Calculated properties

Calculations on cubic barium strontium niobium oxide BaSrNb2O6 [Fm-3m, #225] with DFT-PBEsol yield a mean atomic volume of 13.2 Å³ per atom.
With optB88-vdW, we obtain for PdAl [P213] (-1% biaxial strain in the (001) plane) a mean atomic volume of 14.7 Å³ per atom.
With DFT-HSE06, we obtain for double perovskite Sr2AlTaO6 [Fm-3m] a mean atomic volume of 11.8 Å³ per atom.
Calculations on Y2LiSn [P4/mmm] with DFT-r2SCAN yield a mean atomic volume of 25.7 Å³ per atom.
Calculations on ScAlN2 [P4/mmm] with WC yield a mean atomic volume of 10.0 Å³ per atom.
Calculations on TaSnSe2 [P-6m2] (-1.5% uniaxial strain along [1-100]) with DFT-r2SCAN yield a mean atomic volume of 23.4 Å³ per atom.
Calculations on rhombohedral intermetallic Nb2W3 [R-3m, #166] with r2SCAN+SOC yield a mean atomic volume of 16.6 Å³ per atom.
With DFT-HSE06, we obtain for rhombohedral sodium zinc chloride NaZnCl3 [R-3, #148] a mean atomic volume of 22.6 Å³ per atom.
Calculations on cubic IrPSe [P213, #198] with DFT (LDA) yield a mean atomic volume of 16.0 Å³ per atom.
Calculations on rhombohedral lanthanum gallate ((0001)-plane biaxial strain: +2.4%) with DFT-r2SCAN yield a mean atomic volume of 12.2 Å³ per atom. As measured, unstrained LaGaO3 (R-3c) has a volume of 11.91 Å³/atom (diffraction).
With DFT-r2SCAN, we obtain for orthorhombic calcium magnesium telluride Ca2MgTe3 [Immm, #71] a mean atomic volume of 30.5 Å³ per atom.
With SOGGA, we obtain for Au2InAg2Sb [P-4m2] a mean atomic volume of 21.5 Å³ per atom.
With WC, we obtain for Sr3S2Se [P-3m1] a mean atomic volume of 27.7 Å³ per atom.
Calculations on Pb2O3 [P21/c] (+1% uniaxial strain along [100]) with SevenNet-l3i5 (machine-learned potential) yield a mean atomic volume of 16.4 Å³ per atom. In experiments on unstrained Pb2O3 (P21/c), the volume is 15.28 Å³/atom (diffraction).
Calculations on tetragonal Co4SiGe [P4/mmm, #123] with DFT-PBEsol yield a mean atomic volume of 12.3 Å³ per atom.
Calculations on Li3InAl2Se6 [I-4] with r2SCAN+D3(BJ) yield a mean atomic volume of 23.7 Å³ per atom.